According to r2SCANh, Cu16 S32 Sn7 W1 Zn8 (Cm) (remark: the magnetic order is undecided) has a largest atomic magnetic moment of 1.00 μB and a μ0M of 0.02 T. According to r2SCAN+rVV10, Y6FeSb2 (P-62m) has a largest atomic magnetic moment of 2.73 μB, a μ0M of 0.03 T, a spin polarization ratio at the Fermi energy (absolute value) of 6 % and an energy change from FM to the most stable non-FM ordering of 56 meV per magnetic atom. At the r2SCAN meta-GGA level, Cr1 Ni3 Sb4 (P-3m1) (remark: the magnetic order is undecided) shows a largest atomic magnetic moment of 3.36 μB, a μ0M of 0.30 T, a spin polarization ratio at the Fermi energy (absolute value) of 12 % and an energy change from FM to the most stable non-FM ordering of 2 meV per magnetic atom. According to r2SCAN meta-GGA, Mn5 Os3 (Cmmm) has a largest atomic magnetic moment of 3.42 μB, a μ0M of 0.35 T, a spin polarization ratio at the Fermi energy (absolute value) of 19 % and an energy change from FM to the most stable non-FM ordering of -197 meV per magnetic atom. According to r2SCAN meta-GGA, Ag32 Mo1 Y31 (Im-3m) has a largest atomic magnetic moment of 2.79 μB, a μ0M of 0.02 T, a spin polarization ratio at the Fermi energy (absolute value) of 2 % and an energy change from FM to the most stable non-FM ordering of 7 meV per magnetic atom. At the r2SCAN meta-GGA level, BiMn7O12 (Im-3) shows a largest atomic magnetic moment of 3.40 μB, a μ0M of 1.58 T, a spin polarization ratio at the Fermi energy (absolute value) of 100 % and an energy change from FM to the most stable non-FM ordering of 6 meV per magnetic atom. According to HSE06 hybrid DFT, Li4 Np1 O5 (I4/m) has a largest atomic magnetic moment of 0.95 μB, a μ0M of 0.00 T and an energy change from FM to the most stable non-FM ordering of -2 meV per magnetic atom. According to r2SCAN+U, Cr2 O6 U1 (P-31m) has a largest atomic magnetic moment of 2.36 μB, a μ0M of 0.00 T and an energy change from FM to the most stable non-FM ordering of -39 meV per magnetic atom. At the r2SCAN meta-GGA level, Fe1 La4 Ni3 O12 (P-1) (remark: the magnetic order is undecided) shows a largest atomic magnetic moment of 3.41 μB, a μ0M of 0.41 T, a spin polarization ratio at the Fermi energy (absolute value) of 100 % and an energy change from FM to the most stable non-FM ordering of 2 meV per magnetic atom. According to r2SCAN meta-GGA, Co1 Mo3 Zr2 (P6_3/mmc) has a largest atomic magnetic moment of 1.55 μB, a μ0M of 0.00 T, a spin polarization ratio at the Fermi energy (absolute value) of 0.00 % and an energy change from FM to the most stable non-FM ordering of -42 meV per magnetic atom. According to r2SCAN meta-GGA, Co12 P7 Y2 (P-6) has a largest atomic magnetic moment of 1.44 μB, a μ0M of 0.43 T, a spin polarization ratio at the Fermi energy (absolute value) of 78 % and an energy change from FM to the most stable non-FM ordering of 13 meV per magnetic atom. Measurements on Co12 P7 Y2 (P-6) find a saturation moment per atom of 0.1762 μB (powder, 1.4 K, pulsed-field magnetisation up to 56 T). According to r2SCAN meta-GGA, tangeite (CaCuVO4(OH)) (remark: the magnetic order is undecided) has a largest atomic magnetic moment of 0.69 μB, a μ0M of 0.12 T and an energy change from FM to the most stable non-FM ordering of 0.0 meV per magnetic atom. According to r2SCAN meta-GGA, Fe2Ga3 (I4/mmm) has a largest atomic magnetic moment of 2.37 μB, a μ0M of 0.00 T, a spin polarization ratio at the Fermi energy (absolute value) of 0.00 % and an energy change from FM to the most stable non-FM ordering of -43 meV per magnetic atom. According to r2SCAN+U, Li1 O8 Ti2 V3 (R-3m) (remark: the magnetic order is undecided) has a largest atomic magnetic moment of 2.03 μB, a μ0M of 0.17 T, a spin polarization ratio at the Fermi energy (absolute value) of 32 % and an energy change from FM to the most stable non-FM ordering of -98 meV per magnetic atom. According to r2SCAN meta-GGA, MgNi4O6 (Cmcm) has a largest atomic magnetic moment of 1.59 μB, a μ0M of 0.00 T, a spin polarization ratio at the Fermi energy (absolute value) of 0.00 % and an energy change from FM to the most stable non-FM ordering of -42 meV per magnetic atom. According to r2SCAN meta-GGA, B1 Mn1 Pt3 (Pm-3m) has a largest atomic magnetic moment of 4.51 μB, a μ0M of 0.00 T, a spin polarization ratio at the Fermi energy (absolute value) of 0.00 % and an energy change from FM to the most stable non-FM ordering of -32 meV per magnetic atom. According to r2SCAN+U, Cu1 Mn1 Ni1 O4 (P4_122) has a largest atomic magnetic moment of 2.66 μB, a μ0M of 0.66 T and an energy change from FM to the most stable non-FM ordering of 4 meV per magnetic atom. According to r2SCAN meta-GGA, PuAg2 (P6/mmm) has a largest atomic magnetic moment of 5.24 μB, a μ0M of 0.00 T, a spin polarization ratio at the Fermi energy (absolute value) of 0.00 % and an energy change from FM to the most stable non-FM ordering of -14 meV per magnetic atom. At the HSE06 hybrid DFT level, βII-Li2FeSiO4 shows a largest atomic magnetic moment of 3.34 μB, a μ0M of 0.00 T and an energy change from FM to the most stable non-FM ordering of -5 meV per magnetic atom. According to r2SCAN meta-GGA, Gd2 Ir2 Mg1 (P4/mbm) has a largest atomic magnetic moment of 7.03 μB, a μ0M of 0.00 T, a spin polarization ratio at the Fermi energy (absolute value) of 0.00 % and an energy change from FM to the most stable non-FM ordering of -6 meV per magnetic atom. According to r2SCAN meta-GGA, Fe13 Ge3 (Pm-3m) has a largest atomic magnetic moment of 2.88 μB, a μ0M of 2.03 T, a spin polarization ratio at the Fermi energy (absolute value) of 48 % and an energy change from FM to the most stable non-FM ordering of 100 meV per magnetic atom. According to r2SCAN meta-GGA, Ba1 Gd2 Mg1 O5 (Immm) has a largest atomic magnetic moment of 6.85 μB, a μ0M of 0.00 T and an energy change from FM to the most stable non-FM ordering of -4 meV per magnetic atom. According to r2SCAN+rVV10, kagome CoSn (remark: the magnetic order is undecided) has a largest atomic magnetic moment of 0.50 μB, a μ0M of 0.00 T, a spin polarization ratio at the Fermi energy (absolute value) of 0.00 % and an energy change from FM to the most stable non-FM ordering of -1 meV per magnetic atom. According to r2SCAN meta-GGA, Hf2 Mn3 Si1 (P6_3/mmc) (remark: the magnetic order is undecided) has a largest atomic magnetic moment of 2.68 μB, a μ0M of 0.19 T, a spin polarization ratio at the Fermi energy (absolute value) of 2 % and an energy change from FM to the most stable non-FM ordering of -58 meV per magnetic atom. At the DFT (PBEsol) level, Hf1 Mn1 Sb2 (P-3m1) shows a largest atomic magnetic moment of 3.07 μB, a μ0M of 0.44 T, a spin polarization ratio at the Fermi energy (absolute value) of 2 % and an energy change from FM to the most stable non-FM ordering of 9 meV per magnetic atom. At the r2SCAN meta-GGA level, Fe1 Ga8 O28 Si7 (P1) (remark: the magnetic order is undecided) shows a largest atomic magnetic moment of 2.90 μB, a μ0M of 0.10 T and an energy change from FM to the most stable non-FM ordering of 0.0 meV per magnetic atom. According to r2SCAN meta-GGA, As4 Ba1 Co4 La1 (P4/mmm) (remark: the magnetic order is undecided) has a largest atomic magnetic moment of 0.99 μB, a μ0M of 0.00 T, a spin polarization ratio at the Fermi energy (absolute value) of 0.00 % and an energy change from FM to the most stable non-FM ordering of -1 meV per magnetic atom. According to r2SCAN meta-GGA, Co1 Hf6 N4 (Cmcm) has a largest atomic magnetic moment of 0.81 μB, a μ0M of 0.00 T, a spin polarization ratio at the Fermi energy (absolute value) of 0.00 % and an energy change from FM to the most stable non-FM ordering of -5 meV per magnetic atom. At the r2SCAN+D4 level, TbHg2 (P6/mmm) (remark: 4f moments left out; the magnetic order is undecided) shows a largest atomic magnetic moment of 0.12 μB, a μ0M of 0.04 T and a spin polarization ratio at the Fermi energy (absolute value) of 23 %. At the r2SCAN meta-GGA level, Mn1 P2 V1 (Pmc2_1) (remark: the magnetic order is undecided) shows a largest atomic magnetic moment of 2.91 μB, a μ0M of 0.00 T, a spin polarization ratio at the Fermi energy (absolute value) of 0.00 % and an energy change from FM to the most stable non-FM ordering of -5 meV per magnetic atom. At the r2SCAN meta-GGA level, Ti4CO (P-3m1) shows a largest atomic magnetic moment of 0.14 μB, a μ0M of 0.10 T, a spin polarization ratio at the Fermi energy (absolute value) of 16 % and an energy change from FM to the most stable non-FM ordering of 5 meV per magnetic atom. At the r2SCAN meta-GGA level, Y2InN (Cmcm) (remark: the magnetic order is undecided) shows a largest atomic magnetic moment of 0.09 μB, a μ0M of 0.09 T and a spin polarization ratio at the Fermi energy (absolute value) of 4 %.